Calculated properties

RuNi2Cu3 in Pm (-1% biaxial strain in the (010) plane) was studied in r²SCAN, where its mean atomic volume equals 11.4 Å³ per atom. InScN2 in Pmc21 (on the lattice of InGaN2) was studied in r²SCAN, where its incompressibility equals 225 GPa. Within optB88-vdW, CuPt₄CoRu₂ in P4/mmm is found to have a near-Fermi-level density of states (DOS, window half-width ≈ 0.2 eV) of 1.199 states/eV per atom, a degree of spin polarisation around EF of -11.87 % and a largest on-site spin moment of 1.840 μB. NbAlMg₂O₆ in Fm3̄m was studied in revTPSS (remark: doubtful), where its directionally averaged hole effective mass (harmonic mean) equals 1.394 m0. Rb2HgSe2 in C2/m was studied in GW (G0W0@HSE06), where its calculated minimum direct band gap equals 3.400 eV. C₁₈H₁₀Cl₂ in P1̄ (at a pressure of 4 GPa) was studied in r²SCAN+D3(BJ), where its lattice parameter a equals 3.447 angstrom, its b-axis lattice constant equals 8.179 angstrom, its cell length c equals 18.79 angstrom, its mass density equals 1.885 g cm⁻³, its average distance from each atom to its closest neighbor equals 1.204 angstrom and its min. H–1NN distance equals 1.078 angstrom. As measured, C18H10Cl2 (P-1) has a = 3.861, b = 8.664, c = 19.686 Å (single crystal, 293 K, single-crystal X-ray diffraction, on the paper's own axes). diiron triselenide in R3̄ (ferromagnetic) was studied in GGA-PBEsol, where its mean atomic volume equals 16.1 Å³ per atom. Within DFT-LDA, Zr2Mn in I4/mmm is found to have a mean atomic volume of 17.0 Å³ per atom. ordered Hg₀.₅Mg₀.₅Se₀.₂₅Te₀.₇₅ in P3m1 was studied in PET-OMat-S (machine-learned potential), where its incompressibility equals 35 GPa. Within GGA-PBEsol, CdRbCl₂Br in P4/mmm is found to have an electron effective mass m* of 0.21 m0. Within GGA-PBEsol, ordered Hf₀.₅Zr₀.₅Mo₂O₈ in C2 (-0.5% (001) biaxial strain) is found to have a directionally averaged hole effective mass (harmonic mean) of 2.008 m0, a median of the optical transition energies of 6.391 eV, an energy relative to the unstrained structure of 0.530 meV atom⁻¹ and an average in-plane normal stress (+ tensile, − compressive) of -1.030 GPa. Within SevenNet-0 (machine-learned potential), CdAuAgO₂ in C2/c is found to have a mean atomic volume of 18.7 Å³ per atom. Within GGA-PBEsol, B₂PAs in P3m1 (+2.4% (0001) biaxial strain) is found to have a lowest ω_opt(Γ) (< 0 if imaginary) of 167.6 cm^-1, a relative permittivity εr (electronic contribution, averaged over directions) of 9.565 and a direction-averaged n(0) of 3.093. hafnium(IV) silicate in Cmmm (-1.2% (010) biaxial strain) was studied in HSE, where its calculated energy band gap equals 3.63 eV. When unstrained HfSiO4 (amorphous) is measured, the band gap is 6.0 eV. Within r²SCAN, AgK₇O₄ in Imm2 is found to have a calculated minimum direct band gap of 0.804 eV. Pd₅LuGe₂ in Immm was studied in GGA-PBEsol, where its near-Fermi-level density of states (DOS, window half-width ≈ 0.2 eV) equals 0.416 states/eV per atom.